Calculated properties

According to PET-OMat-S (machine-learned potential), L12 Pd₃Ti has a volume of 15 Å3/atom. As measured, Pd3Ti (Pm-3m) has a volume of 13.94 Å³/atom (diffraction).
According to DFT-PBEsol, InCu₂Mg₃ [P4/mmm, #123] (at the lattice parameters of Mg₃Au₂In) has an electronic density of states near the Fermi level (within about 0.2 eV) of 0.324 states/eV per atom.
At the hybrid DFT (HSE06) level, CuNiIrBa [R3m, #160] (under biaxial strain of +0.8% in the (0001) plane) shows a volume of 21 Å3/atom.
According to rVV10, carbon diselenide [Cmce, #64] (under an applied pressure of 1.5 GPa) has a volume of 25 Å3/atom.
According to SevenNet-l3i5+D3(BJ) (machine-learned potential), Zr₂PbBaO₆ [Imm2, #44] has a volume of 15 Å3/atom.
At the DFT (r2SCAN) level, Ti3V3Al2C4 [P-3m1] shows a volume of 12 Å3/atom.
At the DFT (LDA) level, Mg₆SSe₅ [C2/m, #12] (remark: doubtful) shows a conduction-band effective mass of 0.28 m₀.
According to SOGGA11, TaLiN₂ [I4̄2d, #122] (at the lattice parameters of LiVN₂) has a theoretical minimum direct energy gap of 2.586 eV.
At the DFT-PBEsol level, α-cristobalite GeO2 [P41212] shows a G_VRH of 23.80 GPa, an E_VRH of 51.05 GPa, an elastic constant C11 of 46.11 GPa, an elastic constant C12 of 3.01 GPa, an elastic constant C13 of 10.26 GPa and an elastic constant C33 of 39.83 GPa. As measured, GeO2 (amorphous, vitreous) has a Young's modulus of 45 GPa (77 K). As measured, GeO2 (rutile structure, P42/mnm) has a shear modulus of 150.8 GPa (298 K, isotropic average).
According to hybrid DFT (HSE06), ScYRb₂Se₂S₂ [P2/m, #10] has a theoretical band gap of 2.7 eV.
According to SevenNet-0 (machine-learned potential), zirconium germanate [Cmmm, #65] (under biaxial strain of -0.8% in the (010) plane) has a volume of 11 Å3/atom. As measured, unstrained ZrGeO4 (I41/a) has a volume of 10.41 Å³/atom (diffraction).
According to AM05, LiTlS [P3m1] (+3.38% shear strain between [0001] and [1-100]) has a mean electronic dielectric constant ε_∞ of 6.474 and a directionally averaged long-wavelength refractive index of 2.544.
According to DFT (LDA), VSnS2Se2 [Pm] (at 6 GPa) has a magnetic moment of 0.1 μB/atom.
At the HISS+SOC level, Mg5ZnTe6 [P-31m] (-1% uniaxial strain along [0001]) shows a volume of 26 Å3/atom.
At the hybrid DFT (HSE06) level, Nb₅VN₆ [P6̄2m, #189] shows a theoretical band gap of 0.0 eV.
According to MACE-MPA-0 (machine-learned potential), SnPb₃Te₄ [R3̄m, #166] has a G_VRH of 20.30 GPa, an E_VRH of 51.65 GPa, an elastic constant C11 of 63.81 GPa, an elastic constant C12 of 20.34 GPa, an elastic constant C13 of 29.51 GPa and an elastic constant C33 of 54.09 GPa.
According to DFT (r2SCAN), InAl₂P₃ [P6₃22, #182] (under biaxial strain of -2.4% in the (101̄0) plane) has a lowest optical-branch frequency at the BZ center (negative for an imaginary mode) of -46.71 1/cm.
According to PET-MAD-S 1.6 (machine-learned potential), GaAl₄N₄As [Imm2, #44] has a lowest optical-branch frequency at the BZ center (negative for an imaginary mode) of 104.3 1/cm.
At the SCAN level, TaZrSi [P4/nmm, #129] shows an enthalpy of formation of -0.7 eV atom⁻¹.
At the r2SCAN-L level, CoNiGe4 [R-3m] (at 7.5 GPa) shows an electronic density of states near the Fermi level (within about 0.2 eV) of 0.275 states/eV per atom.
At the vdW-DF3-opt1 level, ordered Ge₀.₂₅Si₀.₇₅ [R3m, #160] (+1.6% biaxial (0001) strain at constant perpendicular cell length) shows a strain-induced change in total energy of 6.964 meV per atom and an avg. in-plane stress (+ = tension) of 3.248 GPa.
At the DFT-PBEsol level, kesterite copper cadmium germanium selenide (remark: without LO-TO splitting) shows an ω_max(Γ) of 245 1/cm. In the lab, Cu2CdGeSe4 (Pmn21) shows a highest zone-centre phonon of 277 cm⁻¹ (powder, 295 K, micro-Raman).
At the DFT-PBEsol level, ScBiO3 [Cc] (+1.5% biaxial strain in the (001) plane) shows a theoretical band gap of 2.6 eV.
At the MS1 level, Cu₃AgNi [Imm2, #44] (remark: doubtful: it includes the strain energy of another functional's geometry) shows an enthalpy of formation of 0.1 eV atom⁻¹.
At the DFT (r2SCAN) level, Be2Zn3STe4 [R3m] shows a theoretical band gap of 1.5 eV.
According to rVV10, Hf2Sn3S4Se6 [P3m1] has a volume of 25 Å3/atom.
At the rVV10 level, trigonal selenium (under biaxial strain of -0.75% in the (101̄0) plane) shows a theoretical band gap of 0.6 eV. Measurements on unstrained Se (P3121) find a band gap of 1.8 eV (298 K).
According to DFT (r2SCAN), Zn₃BeTe₄ [R3m, #160] (under +6.75% shear between [11̄00] and [0001]) has a theoretical minimum direct energy gap of 1.968 eV.
According to rev-vdW-DF2, Ag₃Cu₃Pt₂La₄ [Fmm2, #42] (remark: doubtful: it includes the strain energy of another functional's geometry) has a formation energy referenced to the Pmm2 phases of La₂PtCu₃ and La₂PtAg₃ of 15.69 meV per atom.
According to hybrid DFT (HSE06), Al₂CuRu [Fm3̄m, #225] has an elastic constant C44 of 112.3 GPa and a polycrystalline Poisson's ratio ν (Hill average) of 0.353.
According to r2SCAN+rVV10, vanadium ditelluride [R3m, #160] has an electronic density of states near the Fermi level (within about 0.2 eV) of 0.198 states/eV per atom, a mean carrier speed at the Fermi energy of 1.776 10⁵ m/s, a spin polarisation of the electronic states near the Fermi level of 76.12 % and a largest local magnetic moment (spin contribution) of 1.281 μB.
According to r2SCAN+D3(BJ), 1T-TiS2 [P-3m1] has a lowest optical-branch frequency at the BZ center (negative for an imaginary mode) of 138.1 1/cm.